{"formula": "Ti6ZnGa", "sg": "Pmm2", "xc": "DFT-r2SCAN", "B0 [GPa]": 111}
{"formula": "Y24Al7WO48", "sg": "P1", "xc": "DFT-r2SCAN", "B0 [GPa]": 150}
{"formula": "Ba3Ti4O9", "sg": "C2", "xc": "r2SCAN+U", "B0 [GPa]": 132}
{"formula": "Li24CrNb7O32", "sg": "Cm", "xc": "DFT-r2SCAN", "B0 [GPa]": 101}
{"formula": "In17CrMo3O36", "sg": "P1", "xc": "DFT-r2SCAN", "B0 [GPa]": 167}
{"formula": "SrAcIn", "sg": "P63/mmc", "xc": "DFT-r2SCAN", "B0 [GPa]": 33}
{"formula": "La2MnTiO6", "sg": "P21/c", "xc": "r2SCAN+U", "B0 [GPa]": 159}
{"formula": "Y4OsTe", "sg": "Pnma", "xc": "r2SCAN+rVV10", "B0 [GPa]": 62}
{"formula": "Mo3Cr22Ni50", "sg": "P1", "xc": "DFT-r2SCAN", "B0 [GPa]": 189}
{"formula": "CaCrTeO6", "sg": "P312", "xc": "r2SCAN+rVV10", "B0 [GPa]": 117}
{"formula": "LiTi4N4", "sg": "I4/m", "xc": "DFT-r2SCAN", "B0 [GPa]": 187}
{"formula": "gadolinium vanadate", "sg": "I41/a", "xc": "DFT-r2SCAN", "B0 [GPa]": 151, "measured": "GdVO4 (I41/amd): bulk modulus 114.6 GPa (powder, ultrasonic measurements)"}
{"formula": "MnNi3Ga", "sg": "Amm2", "xc": "DFT-r2SCAN", "B0 [GPa]": 177}
{"formula": "Sr2SiS4", "sg": "P21/m", "xc": "r2SCAN+rVV10", "B0 [GPa]": 42}
{"formula": "tricobalt carbide", "sg": "Pnma", "xc": "DFT-r2SCAN", "B0 [GPa]": 250, "measured": "bulk modulus 237 GPa (synchrotron XRD in a diamond anvil cell)"}
{"formula": "erlichmanite (osmium disulfide)", "xc": "r2SCAN+rVV10", "B0 [GPa]": 215}
{"formula": "Mn4Fe3Ga2", "sg": "P-1", "xc": "DFT-r2SCAN", "B0 [GPa]": 104}
{"formula": "Ba5Bi2O2", "sg": "P4/mmm", "xc": "DFT-r2SCAN", "B0 [GPa]": 38}
{"formula": "NiAs-type titanium monosulfide", "xc": "DFT-PBEsol", "B0 [GPa]": 155}
{"formula": "manganese aluminum germanide", "sg": "Imm2", "xc": "DFT-r2SCAN", "B0 [GPa]": 82}
{"formula": "Zr4InGe7", "sg": "I-4m2", "xc": "DFT-r2SCAN", "B0 [GPa]": 115}
{"formula": "Lu5Si3N", "sg": "P63/mcm", "xc": "DFT-r2SCAN", "B0 [GPa]": 99}
{"formula": "Cd2Pb2Sb3", "sg": "C2/m", "xc": "r2SCAN+rVV10", "B0 [GPa]": 41}
{"formula": "TaNb4C5", "sg": "Immm", "xc": "DFT-r2SCAN", "B0 [GPa]": 318}
{"formula": "NbMoB", "sg": "Cmcm", "xc": "DFT-r2SCAN", "B0 [GPa]": 269}
{"formula": "WAlGe", "sg": "P3212", "xc": "r2SCAN+rVV10", "B0 [GPa]": 194}
{"formula": "Sr3Pd4Sb4", "sg": "Immm", "xc": "DFT-r2SCAN", "B0 [GPa]": 74}
{"formula": "NaMgAs", "sg": "P4/nmm", "xc": "r2SCAN+rVV10", "B0 [GPa]": 38}
{"formula": "Rh3CuAl2", "sg": "P-3m1", "xc": "DFT-r2SCAN", "B0 [GPa]": 214}
{"formula": "Co2Pd4As3", "sg": "Amm2", "xc": "DFT-r2SCAN", "B0 [GPa]": 175}
{"formula": "Y4Al2N", "sg": "I4/mmm", "xc": "r2SCAN+rVV10", "B0 [GPa]": 71}
{"formula": "TiMoN2", "sg": "P4/mmm", "xc": "DFT-r2SCAN", "B0 [GPa]": 287}